First-principles data

crystal  symmetry  system  method  remark  result  measured
Mn2AsCl  P-6m2  -  PBE  -  me* 1.66 m0  -
WSSe  -  free-standing 2D crystal  LDA  doubtful  electron affinity χ 4.19 eV  -
beta-AgBiSe2  -  +2.4% equibiaxial strain in (11-20)  HSE06@PBE  -  calculated minimum direct band gap 1.278 eV  -
InGa7Te3Se5  P3m1, #156  +3.38% shear, axes [11-20] and [0001]  rev-vdW-DF2  -  calculated band gap Eg 0.16 eV  -
VFeN2  P-4m2, #115  -  PBEsol  -  E_f -0.64 eV per atom  -
GaAl7N8  Cm, #8  external pressure of 2.5 GPa  PBEsol  -  average volume per atom 10.4 Å3/atom  -
cubic Cs3Sb  -  ε_[110] = -2.4%, uniaxial  PBEsol  without LO-TO splitting  top zone-centre optical mode 76 cm⁻¹  -
SbNbS4  Cmmm, #65  -  HSE06  -  calculated band gap Eg 0.00 eV  -
TiSiC2  P3m1, #156  -  PET-OMat-S (machine-learned potential)  -  average volume per atom 11.9 Å3/atom  -
Sn3Si4Ge7  R3m, #160  ordered, space group R3m, 29% unlike pairs  AM05  -  average volume per atom 24.8 Å3/atom  -
YIn2GaN4  Cm, #8  -  LDA  -  calculated band gap Eg 0.39 eV  -
LiGaTi2O6  P4/mmm, #123  -  SevenNet-0 (machine-learned potential)  -  average volume per atom 11.4 Å3/atom  -
LaYO3  R-3c, #167  -  r²SCAN  -  average volume per atom 15.4 Å3/atom  -
VSiC2  P63mc  -  PET-OMat-S (machine-learned potential)  -  bulk modulus B 191 GPa  -
GeSi3O8  C2, #5  +1.6% equibiaxial strain in (001)  rigid-ion Morse (force field)  -  E(ε) − E(0) 0.799 meV atom⁻¹; mean in-plane stress σ∥ (positive = tensile) 0.483 GPa  -
InTlSe2  I4/mcm, #140  -  LDA  -  average volume per atom 24.7 Å3/atom  volume 27.77 Å³/atom (diffraction)
FeCr2S2Se2  C2/m, #12  +1.6% (001) biaxial strain, out-of-plane dimension fixed  MACE-MPA-0 (machine-learned potential)  -  E(ε) − E(0) 3.249 meV atom⁻¹; mean in-plane stress σ∥ (positive = tensile) 1.838 GPa  -
CaF2  Fm-3m, #225  +1% equibiaxial strain in (001)  WC  -  lowest ω_opt(Γ) (< 0 if imaginary) 250.8 cm⁻¹  -
rock-salt SnS  -  -  PBE  -  bulk modulus B 55 GPa  SnS (Pnma): bulk modulus 36.6 GPa (synchrotron powder XRD under pressure)
AgCdN  P63/mmc, #194  -  r²SCAN  -  average volume per atom 15.8 Å3/atom  -
SiC  Imm2  -  LDA  doubtful  N(E) within ~0.2 eV of EF 0.235 states/eV per atom  -
δ-MoN  P63mc, #186  -1.5% equibiaxial strain in (0001)  r²SCAN  -  average volume per atom 9.9 Å3/atom  unstrained MoN (P63mc): volume 10.01 Å³/atom (diffraction)
Rb6ClBr5  C2/m  +0.5% biaxial strain in the (100) plane  HSE06@PBE  -  calculated minimum direct band gap 5.260 eV  -
CoPd2NiGe4  Pm, #6  +2% equibiaxial strain in (001)  PBEsol  -  unit cell dimension a 5.671 Å; unit-cell parameter b 3.492 Å; unit-cell parameter c 5.922 Å; density 8.793 g/cm3; nearest-neighbor distance averaged over all atoms 2.403 Å; shortest bond length from Co to its first coordination sphere 2.388 Å  -